Within r²SCAN, the C40 TaGe2(0001) surface (6.7 Å film) is found to have a N(E) within ~0.2 eV of E_F of 0.891 states/eV per atom.
A (001) film of SnSb (about 9 Å thick, with Y for the outermost Sn) was studied in GGA-PBEsol, where its average nearest-neighbour interatomic distance equals 3.039 angstrom, its thickness between the outermost atoms equals 6.559 angstrom and its distance from a substituent to the closest unsubstituted atom of the slab equals 3.027 angstrom.
An In substitutional on Si (site 5 of 5) in ordered Ge0.375Si0.625 (space group P1) (1 in 20) was studied in optB86b-vdW (remark: doubtful: it includes the strain energy of another functional's geometry), where its ΔE_sub equals 1.3 eV.
CrFeB8 (space group P2/m) was studied in GGA-PBE, where its N(E) within ~0.4 eV of E_F equals 0.256 states/eV per atom and its mixing energy relative to FeB4 and CrB4 in the Pnnm structure equals -5.519 meV atom⁻¹.
Within r²SCAN, a neutral native N interstitial in ordered Hf0.6Zr0.4N (space group C2/m) (30-atom cell, from the pure elements) (remark: doubtful) is found to have a formation energy E_f of 2.4 eV.
Within r²SCAN, cubic AlN (space group F-43m) is found to have a cell volume per atom of 10 Å³/atom. Measurements on AlN (P63mc) find a volume of 10.43 Å³/atom (diffraction).
TaSiC2 (space group P63mc) was studied in MACE-MPA-0 (machine-learned potential) (remark: without LO-TO splitting), where its highest phonon wavenumber at q = 0 (without LO–TO splitting) equals 621 cm⁻¹.
Within r²SCAN, ordered Hg0.4Zn0.6S (space group R3m) is found to have a computed minimum direct band gap of 0.746 eV.
6R-PbI2 was studied in r2SCAN+D3(BJ), where its computed minimum direct band gap equals 2.613 eV. When PbI2 (hexagonal, P-3m1) is measured, the band gap is 2.3 eV (300 K, direct).
Within GGA-PBEsol, Ge (space group P63/mmc) is found to have a N(E) within ~0.2 eV of E_F of 0.436 states/eV per atom and a Fermi-surface average of v_F of 12.61 10⁵ m/s.
A 2D form of Ta3Te5S was studied in LDA (remark: doubtful), where its E_vac − E_F equals 4.8 eV.
The (101) surface of BaMn2As2 (space group I4/mmm) (7.5 Å film) was studied in AM05 (remark: not the ground state; doubtful: it includes the strain energy of another functional's geometry), where its surface energy per unit area equals 1.0 J m⁻².
Within PBE+D3(BJ), ScSbSe2Te (space group R3m) (remark: doubtful: the gap is so narrow that the bands may be inverted) is found to have a harmonic mean of the directional hole effective masses of 0.188 m0.
Within GGA-PBEsol, ordered CdS0.4Se0.4Te0.2 (space group I-4m2) is found to have a heat of formation of -0.5 eV atom⁻¹.
Within PBE+D3, the ordered Ge0.5SiSn0.5C(11-20) surface (space group P3m1) (5.3 Å film) is found to have an E_vac − E_F of 4.4 eV.
RbPb2AsBr2 (space group P-6m2) was studied in r2SCAN+rVV10, where its B_0 equals 32 GPa.
Within GGA-PBEsol, the CoAg(110) surface (space group P4/nmm) (5.8 Å film) is found to have an average nearest-neighbour interatomic distance of 2.477 angstrom, a slab thickness between the outermost nuclei of 4.109 angstrom and a shortest interatomic distance of 2.245 angstrom.
Within GGA-PBEsol, a Co substitutional on Fe (next to 6 Al, 6 Cu and 2 Fe) in Fe3Cu3Al2 (space group R-3m) (8.33% Co) is found to have a N(E) within ~0.4 eV of E_F of 0.818 states/eV per atom, a DOS spin polarization near E_F of -48.20 %, a total spin magnetic moment of the cell of 24.21 μB and a maximum local spin moment of 2.400 μB.
Within GGA-PBEsol, a Cl substitutional on O (next to 1 Al, 1 Cu and 2 In) in ordered CuIn0.5Al0.5O2 (space group C2/m) (25% Cl) is found to have a computed largest spacing between adjacent energy levels near the Fermi level of 0.226 eV and a computed gap between the highest occupied and lowest unoccupied levels of 0.000 eV.
the ordered AlP0.4As0.4Sb0.2(010) surface (space group Imm2) (4.0 Å film) was studied in GGA-PBEsol, where its surface energy per unit area equals 0.7 J m⁻².
Within r²SCAN, the (10-10) surface of Mo3CP2 (space group R32) (4.7 Å film) is found to have an E_vac − E_F of 4.3 eV.
Within GGA-PBEsol, the Pd2AuSn2(11-20) surface (space group P3m1) (4.4 Å film) is found to have an average nearest-neighbour interatomic distance of 2.719 angstrom, a slab thickness between the outermost nuclei of 2.553 angstrom and a shortest interatomic distance of 2.694 angstrom.
Within WC, a 2D form of LuInAsCl (remark: doubtful) is found to have an EA of 3.3 eV.
gamma-TiCu was studied in LDA, where its N(E) within ~0.4 eV of E_F equals 0.637 states/eV per atom.